Crystal; Space group; Method; Atomic volume [Å3/atom]; observed
CuMgGeO4; Imma; r2SCAN; 10.4; -
C6H10N4O8S2Zn; P-1; r2SCAN+rVV10; 9.7; volume 10.07 Å³/atom (298 K, diffraction)